Simulation summary

crystal & symmetry & system & functional & remark & computed band gap [eV] & experiment \\
\hline
VCu$_3$S$_2$Te$_2$ & Cmm2, orthorhombic & - & r²SCAN+rVV10 & - & 0.7 & - \\
AuAg$_2$Pt$_3$Ca$_3$Sr$_3$ & C2, monoclinic & under biaxial strain of +1.2% in the (100) plane & PBEsol & - & 0.0 & - \\
Rb2PN5 & Fmmm & - & HSE06 & - & 3.2 & - \\
InAl2NP2 & P3m1 & - & WC & - & 0.0 & - \\
NbTa$_3$As$_4$P$_4$ & P1, triclinic & - & HSE06 & - & 0.0 & - \\
AlIn$_2$As$_3$ & Imm2, orthorhombic & - & HSE06 & - & 1.1 & - \\
RbK3N4F2 & Cm & at 10 GPa & LDA & - & 0.0 & - \\
TiScMg & P4/nmm, tetragonal & - & HISS & - & 0.0 & - \\
4Ha-TaSe$_2$ & - & - & HISS+SOC & - & 0.0 & TaSe2 (phase not stated): band gap 0 eV (a metal, no gap) \\
Al$_3$GaN$_2$As$_2$ & Cm, monoclinic & - & HSEsol & doubtful & 0.4 & - \\
TiTe$_2$ & Fdd2, orthorhombic & - & PBEsol & - & 0.0 & TiTe2 (P-3m1): band gap 0 eV (metallic, no gap) \\
GaAgSe$_2$ & I$\bar{4}$2d, tetragonal & same cell size and shape as AgGaS$_2$ & r2SCAN & - & 1.3 & unstrained GaAgSe2 (I-42d): band gap 1.8 eV \\
Nb$_3$Hf$_2$TiC$_3$ & R3, rhombohedral & - & LDA & - & 0.0 & - \\
Ag$_4$AuSb & P2/m, monoclinic & - & PBEsol & - & 0.0 & - \\
SnHgSe & Cmme, orthorhombic & under biaxial strain of +2% in the (001) plane & HISS+SOC & - & 0.0 & - \\
NO$_2$ & P$\bar{1}$, triclinic & P = 2 GPa & sX-LDA & - & 3.9 & - \\
Pt$_2$S$_2$SeTe & P1, triclinic & - & HISS & - & 0.0 & - \\
Zn$_3$Ba & P4/mmm, tetragonal & - & LDA+SOC & - & 0.0 & - \\
tetragonal LuSe$_{8}$V$_{2}$Y & I-4 & (001) biaxial strain, ε = +0.75% & r2SCAN & - & 0.3 & - \\
AuNiSr$_2$P$_2$ & P$\bar{6}$m2, hexagonal & - & HSE06 & - & 0.0 & - \\
SnAs & C2/m, monoclinic & - & HSE06 & - & 0.5 & - \\
CsGeH$_3$ & R3m, rhombohedral & - & GW (G₀W₀@r²SCAN) & - & 3.2 & - \\
BaSr2CaSe4 & Cmmm & - & PBEsol0+SOC & - & 3.3 & - \\
BiAgCs$_2$Cl$_6$ double perovskite & - & -2.4% biaxial (001) strain at constant perpendicular cell length & LDA & - & 1.2 & unstrained BiAgCs2Cl6 (Fm-3m): optical gap 2.61 eV (UV-vis absorption) \\